Ba5In4Sb6 (Pmmn): theory against experiment

### Volume
| source | value | notes |
|---|---|---|
| r²SCAN+rVV10 | 36.65 Å³/atom | calculated |
| expt. | 36.12 Å³/atom | 120 K, diffraction |